r²SCAN gives the hafnium niobium aluminum carbide HfNb2Al2C2 (P-3m1) a shear modulus of 67 GPa and a Young's modulus of 177 GPa.

r²SCAN predicts that GaLaO6SrZr (Pc) has a volume of 13 Å³ per atom.

derived from a search for surface states (r2SCAN) gives O5SiW (C2/c) a share of the crystal's semilocal gap that the face keeps of 85 %.

r2SCAN+U+rVV10 gives CuO3Si (P4/m) a volume of 14 Å³ per atom. In experiments on CuO3Si (R-3), the volume is 15.50 Å³/atom (diffraction).